{"formula": "Ta₃Ba₂TlO₁₀", "sg": "P4/mmm, tetragonal", "xc": "hybrid DFT (HSE06)", "calculated bandgap energy [eV]": 3.29}
{"formula": "Hg3TiMoO2F8", "sg": "P-1", "xc": "hybrid DFT (HSE06)", "calculated bandgap energy [eV]": 3.20}
{"formula": "Sn₂CsI₅", "sg": "I4/mcm, tetragonal", "xc": "hybrid DFT (HSE06)", "calculated bandgap energy [eV]": 2.06}
{"formula": "NH₄IBr₂", "sg": "P4̄2m, tetragonal", "xc": "HSE06+D3", "calculated bandgap energy [eV]": 1.93}
{"formula": "Al₂Sr₃O₅Te", "sg": "P2₁3, cubic", "xc": "DFT (r2SCAN)", "calculated bandgap energy [eV]": 2.77}
{"formula": "SbCl₅", "sg": "P6₃/mmc, hexagonal", "xc": "hybrid DFT (HSE06)", "calculated bandgap energy [eV]": 2.91}
{"formula": "MgCs₄P₂", "sg": "R3̄m, rhombohedral", "xc": "hybrid DFT (HSE06)", "calculated bandgap energy [eV]": 1.16}
{"formula": "In₈LuP₉S₃₆", "sg": "I4̄, tetragonal", "xc": "hybrid DFT (HSE06)", "calculated bandgap energy [eV]": 3.10}
{"formula": "ordered Ta₀.₅Nb₀.₅Cl₄", "sg": "C2, monoclinic", "xc": "an optimally tuned hybrid with spin-orbit coupling", "calculated bandgap energy [eV]": 2.60}
{"formula": "Cs2AgSbBr6 double perovskite", "sg": "Fm-3m", "xc": "DD-r²SCANH with spin-orbit coupling", "calculated bandgap energy [eV]": 2.00, "experiment": "band gap 1.64 eV (double perovskite, indirect)"}
{"formula": "NbHf₂HS₆", "sg": "P6₃/mmc, hexagonal", "xc": "hybrid DFT (HSE06)", "calculated bandgap energy [eV]": 1.53}
{"formula": "NaLaO2", "sg": "I41/amd", "xc": "hybrid DFT (HSE06)", "calculated bandgap energy [eV]": 4.55}
{"formula": "SiHBr", "sg": "Pmmn", "xc": "hybrid DFT (HSE06)", "calculated bandgap energy [eV]": 3.33}
{"formula": "LiNbIrIn", "sg": "F-43m", "xc": "DFT (r2SCAN)", "calculated bandgap energy [eV]": 0.71}
{"formula": "LiPt2B2", "sg": "I4/mmm", "xc": "DFT (PBEsol)", "calculated bandgap energy [eV]": 0.00}
{"formula": "AgLi₄Cl₅", "sg": "R3̄m, rhombohedral", "xc": "DD-RSH-CAM with spin-orbit coupling", "calculated bandgap energy [eV]": 6.92}
{"formula": "HfLiKTe₃", "sg": "Cmcm, orthorhombic", "xc": "DFT (r2SCAN)", "calculated bandgap energy [eV]": 0.67}
{"formula": "4H-GaSe", "xc": "hybrid DFT (HSE06)", "calculated bandgap energy [eV]": 1.88, "experiment": "GaSe (P63mc): band gap 2.3 eV (film, 3 layers, 77 K, scanning tunnelling spectroscopy)"}
{"formula": "PbFCl-type BiOBr", "xc": "DD-RSH-CAM with spin-orbit coupling", "calculated bandgap energy [eV]": 3.13, "experiment": "band gap 2.64 eV (PbFCl type)"}
{"formula": "VNi₂LiO₄", "sg": "Cmmm, orthorhombic", "xc": "r²SCAN+U", "calculated bandgap energy [eV]": 1.26}
{"formula": "SnPtSm", "sg": "Pnma, orthorhombic", "xc": "DFT (r2SCAN)", "remark": "4f levels left out", "calculated bandgap energy [eV]": 0.00}
{"formula": "ThLaN₂Br", "sg": "P2/m, monoclinic", "xc": "hybrid DFT (HSE06)", "calculated bandgap energy [eV]": 2.50}
{"formula": "Cu₃LiS₂", "sg": "P4̄m2, tetragonal", "xc": "DD-RSH-CAM with spin-orbit coupling", "calculated bandgap energy [eV]": 1.54}
{"formula": "dolomite-type SrSnB₂O₆", "sg": "R3̄, rhombohedral", "xc": "DD-r²SCANH with spin-orbit coupling", "calculated bandgap energy [eV]": 7.81}